PET-MAD-S 1.6 (machine-learned potential) predicts that orthorhombic barium azide [Fddd] has a formation energy of -0.3 eV/atom. In experiments on BaN6 (P21/m), the formation enthalpy is -0.03296 eV/atom (thermochemical measurement).
rev-vdW-DF2 gives PtCo2NiGe2 [Pmm2] a magnetic moment of 0.2 μB/atom.
GGA-PBEsol gives tetragonal Al2BAs3 [I-4m2] (constrained to the Al2BP3 lattice) (remark: without LO-TO splitting) a highest zone-center phonon of 647 cm-1.
r²SCAN predicts that rhombohedral La6BiAsO12 [R-3] has a volume of 17 Å³/atom.
GGA-PBEsol gives orthorhombic TaMoAsP [Imm2] (constrained to the TaNbAsP lattice) an electron-phonon coupling constant λ of 0.312 and an electrons' mean free path at 300 K of 7.750 nm.
BEEF-vdW predicts that Ac2Lu2Te5S [Cm] (-2.4% biaxial strain in the (010) plane) has an energy relative to the unstrained cell of 11.55 meV/atom and a mean in-plane stress, positive in tension of -2.308 GPa.
TPSS gives tetragonal RbMgBi [P4/nmm] a volume of 37 Å³/atom.
GGA-PBEsol predicts that trigonal Fe2Zn2Ge [P-3m1] has a formation energy of 0.0 eV/atom.